Simulation summary

[PBEsol] zircon-type scandium vanadate (I41/amd, no. 141), substitutional lead impurity at the scandium site (Pb_Sc), substituted fraction x = 1/6: theoretical widest band gap in the vicinity of the Fermi level = 1.059 eV, theoretical energy separation between the highest filled and lowest empty states = 0.000 eV [experiment: undoped ScVO4 (I41/amd): optical gap 3.49 eV (77 K, lowest band of the luminescence excitation spectrum)]
[r2SCAN] CdO2Zn (Cm, no. 8), substitutional indium impurity at the cadmium site (In_Cd) (site 4 of 4), substituted fraction x = 1/8: substitutional energy = -0.83 eV
[SOGGA] CuGe2O7Sr2(100) slab (P-421m, no. 113), slab thickness = 12.4 Å (remark: doubtful: it includes the strain energy of another functional's geometry): γ_surf = 0.91 J/m2
[r2SCAN] Ir2Yb (Fd-3m, no. 227), neutral nitrogen interstitial (N_i), supercell size: 24 atoms: DOS within ~0.4 eV of E_F = 0.689 states/eV per atom